DFT results

Crystal & Symmetry & Case & experiment & Functional & Remark & Result \\
\hline
CoMgGe$_2$N$_4$ & Cm & - & - & GGA-PBE & - & average of the 3 shortest interatomic distances from the Co site 1.924 Å \\
fcc Pd & - & - & shear modulus 43 GPa (polycrystal, coarse-grained, fully dense), Young's modulus 112 GPa, C11 227 GPa (fcc, 300 K), C12 176 GPa (cubic, single crystal) & GGA-PBEsol & - & DOS within ~0.2 eV of E$_F$ 2.126 states/eV per atom; average Fermi velocity 2.945 10⁵ m/s; G$_H$ 52.05 GPa; VRH Young's modulus 143.9 GPa; C11 243.5 GPa; C12 184.6 GPa \\
trigonal Te & P3121 & - & - & PBE+D3(BJ) & - & lowest Γ-point phonon frequency excluding acoustic modes (imaginary reported as negative) 78.90 1/cm \\
zinc-blende Sn$_{0.5}$Ge$_{0.5}$ & - & - & - & GGA-PBE & - & transverse acoustic velocity v$_T$ in polycrystalline form 2.332 km/s; θ$_D$^el 248.1 K \\
Y2AlN3 & C2/m & - & - & PW91 & - & directional harmonic mean hole mass ⟨1/m$_h$*⟩⁻¹ 0.352 m_0 \\
hexagonal diamond Si & P6$_3$/mmc & under biaxial strain of -1% in the (10$\bar{1}$0) plane & unstrained Si (4-layer polytype, P63/mmc): highest zone-centre phonon 516 cm⁻¹ (powder, Raman at room temperature) & PET-OMAD-S (machine-learned potential) & without LO-TO splitting & highest optical phonon frequency at Γ 505 1/cm \\
TaScC$_2$ & R$\bar{3}$m & - & - & PET-OMAD-S (machine-learned potential) & - & K$_0$ 225 GPa \\
ordered SrHf$_{0.5}$Ti$_{0.5}$O$_3$ & Amm2 & - & - & MACE-MPA-0 (machine-learned potential) & - & lowest Γ-point phonon frequency excluding acoustic modes (imaginary reported as negative) 69.44 1/cm \\